| Compound | Space group | System | Theory | Remark | Result | experiment |
|---|---|---|---|---|---|---|
| L10 NiFe | P4/mmm | - | LDA | - | volume 10.3 Å³/atom | volume = 11.49 Å³/atom (diffraction) |
| wurtz-kesterite copper zinc silicon sulfide | - | uniaxial strain ∥ [100]: -1.5%, transverse dimensions constant | PBEsol | - | computed smallest direct gap 1.787 eV | unstrained Cu2ZnSiS4 (wurtz-stannite, Pmn21): smallest direct gap = 3.39 eV (single crystal, E perpendicular to c, extrapolated to 0 K, piezoreflectance) |
| AgBi2F8 | #12 | at a pressure of 10 GPa | PET-MAD-S 1.6 (machine-learned potential) | - | volume 11.8 Å³/atom | - |
| Be3CdS3Se | #25 | - | PBEsol | - | bulk modulus 82 GPa | - |
| Ge3PbS2Te2 | #166 | - | r²SCAN | - | computed band gap 0.52 eV | - |
| CrNi9Ru2 | #123 | - | r²SCAN | - | volume 11.5 Å³/atom | - |
| Hf2Se (dihafnium selenide) | #194 | - | PBEsol | - | elastic constant C33 270.3 GPa; elastic constant C44 99.42 GPa; Poisson's ratio (Hill average) 0.253; longitudinal speed of sound in a polycrystal 4.370 km/s; transverse speed of sound in a polycrystal 2.512 km/s; elastic Debye temperature 304.6 K | - |
| NiCuGaAl | F-43m | - | HSE06 | - | computed band gap 0.00 eV | - |
| N-niobium(V) oxide | #12 | - | HISS | - | volume 13.8 Å³/atom | Nb2O5 (C2/c): volume = 11.91 Å³/atom (diffraction) |
| MgIr2Ge2 | Pmmn | - | r²SCAN | - | volume 16.3 Å³/atom | - |
| AsLuO6Sr2 | #12 | - | MACE-MPA-0 (machine-learned potential) | - | lowest optical phonon at the zone centre (negative if imaginary) 31.35 cm⁻¹ | - |
| Co2NiSn | #123 | - | LDA | doubtful: it relaxed to a cell whose proportions differ from the given one's by over 8% | magnetic moment 0.48 μB/atom | - |